First-principles data

orthorhombic HgCdSeTe (Pmm2), +3.6% shear strain between [001] and [010] / r2SCAN / energy relative to the unstrained cell 2.514 meV/atom / shear stress 0.701 GPa
monoclinic NbS2Cl2 (C2/m), -3.6% uniaxial strain along [001], other dimensions held / GW (G0W0 from PBEsol) / computed smallest direct gap 2.354 eV
orthorhombic SnHf2GeO8 (Immm) / revTPSS / volume 12 Å³ per atom
WMoS2Se2 (P3m1), +4.5% biaxial strain in the (0001) plane, other dimensions held / LDA / computed smallest direct gap 1.052 eV; vs observed: WMoS2Se2 (alloy, P63/mmc): optical gap 1.74 eV (nanostructure, UV-Vis absorbance)
HfGeN2 (P4/mmm) / r2SCAN (remark: doubtful: it includes the strain energy of another functional's geometry) / formation energy -0.6 eV per atom
orthorhombic AlB3N4 (Imm2) / rVV10 / computed smallest direct gap 2.834 eV
Ti3Al (Fm-3m) / PBE / magnetic moment 0.5 μB per atom
orthorhombic TiZrSr2O6 (Amm2) / PBE (remark: doubtful) / hole mass (harmonic mean over directions) 1.431 m_e
tetragonal CdTl (P4/mmm) / WC / density of states within about 0.4 eV of the Fermi level 0.420 states/eV per atom
Co3Pt2Ni3 (P4mm) / WC / density of states within about 0.2 eV of the Fermi level 1.153 states/eV per atom / spin polarisation near the Fermi level -56.65 % / largest spin moment on one atom 1.797 μB
w-boron nitride, -2% biaxial strain in the (11-20) plane / non-SCC DFTB (tight binding) / volume 6 Å³ per atom; vs observed: unstrained BN (F-43m): volume 5.91 Å³/atom (diffraction)
SnCuO2, 2D slab, +1.6% biaxial strain in its plane / PET-OMAD-S (machine-learned potential) / lowest optical phonon at the zone centre (negative if imaginary) 152.2 cm⁻¹
tetragonal ZnCdF4 (I41/amd) / SevenNet-0 (machine-learned potential) / volume 12 Å³ per atom
rhombohedral Co2Fe3O5 (R-3m), -1.5% uniaxial strain along [0001] / PET-OMat-S (machine-learned potential) (remark: doubtful: it relaxed to a cell whose proportions differ from the given one's by over 8%) / volume 10 Å³ per atom
ZnGeN2 (R3m), +2% uniaxial strain along [0001], other dimensions held / PBEsol (remark: without LO-TO splitting) / highest zone-center phonon 748 cm⁻¹; vs observed: unstrained ZnGeN2 (Pna21): highest zone-centre phonon 785.9 cm⁻¹ (single crystal, polarized micro-Raman)
cubic titanium orthosilicate (TiSiO4) (F-43m) / SevenNet-l3i5 (machine-learned potential) / formation energy -2.9 eV per atom